Computed values

| formula | symmetry | case | theory | volume [Å³/atom] | lab value |
|---|---|---|---|---|---|
| WSe3 | Pm-3m, no. 221 | +2.4% (001) biaxial strain | vdW-DF-cx | 30.7 | - |
| K2Ca2I5Br | Amm2 | - | hybrid DFT (HSE06) | 39.9 | - |
| HfTi4S10 | C2/m, no. 12 | -1.6% (001) biaxial strain | rVV10 | 19.9 | - |
| ScInN2 | R-3m | at 3 GPa | DFT (r2SCAN) | 11.9 | - |
| Ta3Ru4Cu | Pmmm | +1.5% uniaxial strain along [001] | r2SCAN+SOC | 15.1 | - |
| SnPtS2Se2 | P-3m1, no. 164 | +2% (0001) biaxial strain | r2SCAN+rVV10 | 22.8 | - |
| Be2Hg2ZnS5 | I-4m2 | -3.6% uniaxial strain along [110] | DFT-PBEsol | 18.9 | - |
| ZrSi2C3 | Imm2, no. 44 | - | hybrid DFT (HSE06) | 12.1 | - |
| AuGeTe4 | C2/m | +2.4% biaxial strain in the (010) plane | rev-vdW-DF2 | 28.6 | - |
| β-TaNO | - | - | DFT (LDA) | 10.4 | volume 10.66 Å³/atom (diffraction) |
| Rh2CuAl | P4mm, no. 99 | - | r2SCAN+rVV10 | 13.0 | - |
| IrPd3 | Pm-3m, no. 221 | - | MS2 | 14.4 | - |
| HfTa3P4 | Pm-3m, no. 221 | - | DFT (LDA) | 15.9 | - |
| Ga5P2Sb3 | I-4m2, no. 119 | - | PET-OMat-S+D3(BJ) (machine-learned potential) | 25.1 | - |
| ScY3Ga2N6 | P3m1, no. 156 | - | hybrid DFT (HSE06) | 15.2 | - |
| In2Te5 | I4/m | -4.5% biaxial strain in the (001) plane | PET-OMAD-S (machine-learned potential) | 30.9 | unstrained In2Te5 (C2/c): volume 35.19 Å³/atom (diffraction) |